Simulation summary

* spinel ZnSc₂S₄: HSE06 calculated electronic band gap 1.59 eV [experiment: band gap 2.1 eV (powder, 300 K, optical)]
* russellite bismuth tungsten oxide: SCAN atomic volume 13.7 Å3/atom [experiment: volume 13.55 Å³/atom (diffraction)]
* bismuthinite (Bi2S3) (Pnma): r2SCANh static εr 63.5 [experiment: static permittivity 100 (single crystal)]
* caesium hydroxide (CsOH) (Cmc2₁, no. 36): PET-MAD (a learned potential that was trained on r2SCAN), at its own relaxed structure and not DFT's atomic volume 18.3 Å3/atom
* caesium antimony iodide (Cs₃Sb₂I₉) (P3̄m1, no. 164): BLYP unit-cell parameter a 9.013 Å, lattice parameter c 11.305 Å [experiment: a = 8.46, c = 10.398 Å (diffraction)]
* BaZnP2O7 (P-1): r2SCAN+rVV10 atomic volume 12.8 Å3/atom [experiment: volume 13.01 Å³/atom (diffraction)]
* NaCl-type barium monotelluride: rVV10 heat of formation -1.82 eV per atom [experiment: formation enthalpy -269.6 kJ/mol]
* zircon-type ZrSiO₄: r2SCAN (remark: of the electrons alone, at long wavelengths) optical index n 1.97, n_max − n_min 0.0520 [experiment: refractive index 1.94 (zircon, single crystal, at 589 nm), size of the birefringence 0.058 (zircon, normal (not metamict) type)]